{"compound": "PrP₃O₉·3H₂O", "space_group": "P6̄", "method": "DFT (r2SCAN)", "remark": "4f levels left out", "slope of Eg versus pressure [meV/GPa]": 106, "calculated slope of Eg versus the natural logarithm of volume [eV]": -4.01, "calculated volume deformation potential of the minimum direct band gap [eV]": -4.66, "bulk modulus under hydrostatic loading [GPa]": 37.8}
{"compound": "Ti3VMo4", "space_group": "Immm", "method": "DFT (r2SCAN)", "mean Ti Bader volume [Å³]": 11.1, "mean V Bader volume [Å³]": 12.5, "mean Mo Bader volume [Å³]": 19.5}
{"compound": "Mg₃BiN", "space_group": "Pm3̄m", "method": "DFT (r2SCAN)", "Vzz at the Mg nucleus [×10²¹ V/m²]": -3.65, "EFG asymmetry parameter η at the Mg site": 0.00, "absolute value of the nuclear quadrupole coupling constant of magnesium [MHz]": 17.5, "frequency of the uppermost Mg NQR line [MHz]": 5.26, "Vzz at the Bi nucleus [×10²¹ V/m²]": 0.00, "Vzz at the N nucleus [×10²¹ V/m²]": 0.00}
{"compound": "Ta₂Nb", "space_group": "P3̄m1", "method": "DFT (r2SCAN)", "interband ε2 at 0.5 eV": 144, "interband ε2 at 0.75 eV": 37, "interband ε2 at 1 eV": 17, "interband ε2 at 1.25 eV": 13, "interband ε2 at 1.5 eV": 11, "interband ε2 at 2 eV": 9.3}
{"compound": "YRuPd₂Ga₄", "space_group": "R3̄m", "method": "DFT (r2SCAN)", "mean net atomic charge of Y from Bader analysis [e]": 1.67, "mean net atomic charge of Ru from Bader analysis [e]": -0.63, "mean net atomic charge of Pd from Bader analysis [e]": -0.82, "mean net atomic charge of Ga from Bader analysis [e]": 0.15}
{"compound": "SrCa₄(PO₄)₃F", "space_group": "P6₃", "method": "DFT (r2SCAN)", "calculated bandgap [eV]": 6.40}
{"compound": "Na₂BaP₂O₇", "space_group": "R32", "method": "DFT (r2SCAN)", "energy separation between the two highest valence bands [eV]": 0.00}
{"compound": "Au5Sn", "space_group": "R32", "lab value": "volume = 17.88 Å³/atom (diffraction)", "method": "DFT (r2SCAN)", "cell volume per atom [Å³ per atom]": 18.4}